Cs₂HgSe₂ (cesium mercury selenide) (Pbam) was studied in optB86b-vdW, where its average volume per atom equals 40.0 A^3/atom. When it is measured, the volume is 39.83 Å³/atom (100 K, diffraction).
EuCdGeSe₄ (Ama2) was studied in RPBE (remark: in its own antiferromagnetic order), where its magnetic moment per atom equals 0.00 μ_B/atom.
Within B3LYP, tetragonal spinel lithium zinc niobate is found to have a static εr of 18.0. When it is measured, the static permittivity is 14.6 (powder, microwave resonance at 8.7 GHz).
Within PBE, manganese thiophosphate (MnPS₃) (C2/m) is found to have a cell parameter a of 6.060 Å, a lattice constant b of 10.498 Å, a lattice constant c of 7.739 Å and an interaxial angle β of 105.29 degrees. In the lab, it shows a = 6.08 Å (on the paper's own axes).
xenotime YPO4 (I41/amd) was studied in LDA, where its cell parameter a equals 6.812 Å and its lattice constant c equals 5.961 Å. Experimentally, it has a = 6.878, c = 6.036 Å (xenotime).
Within SCAN, BaMn₂P₂ (barium manganese phosphide) (I4/mmm) is found to have an elastic stiffness coefficient c33 of 93.4 GPa, an elastic stiffness coefficient c44 of 29.5 GPa and an elastic stiffness coefficient c66 of 42.1 GPa.
cubic potassium tantalum oxide was studied in rev-vdW-DF2 (remark: without LO-TO splitting), where its maximum zone-center phonon frequency (no LO-TO splitting) equals 526 cm-1. Measurements on it find a highest zone-centre phonon of 543 cm⁻¹ (powder, 300 K, infrared reflectivity).
Within vdW-DF2, tetragonal potassium hydrogen fluoride (remark: without LO-TO splitting) is found to have a maximum zone-center phonon frequency (no LO-TO splitting) of 1237 cm-1. Experimentally, it has a highest zone-centre phonon of 1450 cm⁻¹ (infrared absorption between 90 and 293 K).
Within LDA, manganese(II) tungstate (MnWO₄) (P2/c) (remark: the highest of several in any direction) is found to have an ωLO(Γ) of 769 cm-1.
hexagonal InGaO3 (P63/mmc) was studied in revPBE+D3, where its cell parameter a equals 3.347 Å and its lattice constant c equals 12.163 Å. In the lab, it shows a = 3.31, c = 12.039 Å (database record of J. Inorg. Nucl. Chem. 30).
Within B3LYP, scheelite-type sodium metaperiodate is found to have a formation energy per atom of -0.54 eV/atom. In experiments on it, the formation enthalpy is -429.3 kJ/mol (298.15 K).
MgAl2O4 spinel (Fd-3m) was studied in r2SCAN, where its longitudinal acoustic velocity (vL) equals 9.79 km s⁻¹, its S-wave velocity VS equals 5.47 km s⁻¹ and its Debye temperature (ΘD) equals 844 K. Experimentally, MgAl2O4 (Fd-3m) has a longitudinal speed of sound of 9.82 km/s (Voigt-Reuss-Hill average of measured elastic constants), a transverse speed of sound of 5.471 km/s (spinel, single crystal, 298 K, Hill average from single-crystal elastic constants, ultrasonic pulse) and a Debye temperature of 862 K (300 K, from elastic constants).
Within PBEsol, HoIr intermetallic (Pm-3m) is found to have an average volume per atom of 19.0 A^3/atom. In experiments on it, the volume is 19.36 Å³/atom (diffraction).
Within revPBE+D3, BaSn₂S₅ (barium tin sulfide) (Pccn) is found to have a cell parameter a of 6.661 Å, a lattice constant b of 10.615 Å and a lattice constant c of 11.111 Å. Measurements on BaSn2S5 (Pccn) find a = 6.674, b = 10.607, c = 11.394 Å (293 K, diffraction, on the paper's own axes).
Within vdW-DF-cx, Y-124 (Y124) is found to have an elastic stiffness coefficient c33 of 193 GPa, an elastic stiffness coefficient c44 of 16.4 GPa and an elastic stiffness coefficient c66 of 56.2 GPa.
Within rev-vdW-DF2, CeCu₂Si₂ (cerium copper silicide) (I4/mmm) is found to have a formation energy per atom of -0.56 eV/atom.
Within r2SCAN+rVV10, orthorhombic strontium dihydride is found to have a calculated minimum direct band gap of 4.32 eV.
Ti₅Ge₃ (titanium germanide) (P6₃/mcm) was studied in r2SCAN-L, where its spin moment per Ti atom equals 0.00 μB.
Within HSE06+D3, RuO2 (P42/mnm) is found to have a formation energy per atom of -1.05 eV/atom. In experiments on it, the formation enthalpy is -72.8 kcal/mol, or -1.05 eV/atom (298 K).
rock-salt KBr (Fm-3m) was studied in HSE06+D3, where its bulk modulus B0 equals 18 GPa. Experimentally, it has a bulk modulus of 14.8 GPa (NaCl structure, 298 K, adiabatic).
scheelite-type gadolinium lithium fluoride was studied in optB86b-vdW, where its average volume per atom equals 12.5 A^3/atom.
wolframite-type manganese(II) molybdate (P2/c) was studied in r2SCAN+D3 (remark: D3 may have made this false), where its cell parameter a equals 4.719 Å, its lattice constant b equals 5.697 Å, its lattice constant c equals 4.932 Å and its interaxial angle β equals 90.54 degrees.
θ-copper dialuminide (I4/mcm) was studied in RPBE, where its bulk modulus B0 equals 95 GPa. As measured, it has a bulk modulus of 117 GPa (powder, equation of state fit).
Within LDA, CeCo3B2 (P6/mmm) is found to have a longitudinal acoustic velocity (vL) of 6.79 km s⁻¹, a S-wave velocity VS of 3.75 km s⁻¹ and a Debye temperature (ΘD) of 568 K. Measurements on it find a Debye temperature of 278 K (calorimetric, specific heat).
neodymium scandium oxide (NdScO₃) (Pnma) was studied in SCAN, where its formation energy per atom equals -3.83 eV/atom.
Within r2SCANh, KAg₂SbS₄ (I-42m) is found to have a cell parameter a of 6.862 Å and a lattice constant c of 8.630 Å. As measured, it has a = 6.886, c = 8.438 Å (diffraction).
Within LDA, Be3Mn4Si3O12S (P-43n) is found to have an elastic stiffness coefficient c33 of 168 GPa, an elastic stiffness coefficient c44 of 52.3 GPa and an elastic stiffness coefficient c66 of 52.3 GPa.
Within BEEF-vdW, with its ensemble's spread, half-Heusler TiCoSn is found to have a formation energy per atom of -0.25 eV/atom.
Within HSE06, dimolybdenum trisulfide (Mo₂S₃) (P2₁/m) is found to have an average volume per atom of 16.3 A^3/atom. Experiment gives it a volume of 16.48 Å³/atom (diffraction).
Within vdW-DF-cx, Cs2CuCl4 (Pnma) is found to have a bulk modulus B0 of 13 GPa. Experimentally, it has a bulk modulus of 15 GPa.
TmPt2 (Fd-3m) was studied in r2SCANh (remark: 4f moments left out), where its magnetic moment per atom equals 0.00 μ_B/atom.
Within BEEF-vdW, Cs₄Ge(P₂Se₆)₂ (Pca2₁) is found to have an average volume per atom of 36.5 A^3/atom. Experiment gives Cs4Ge(P2Se6)2 (Pca21) a volume of 32.01 Å³/atom (293 K, diffraction).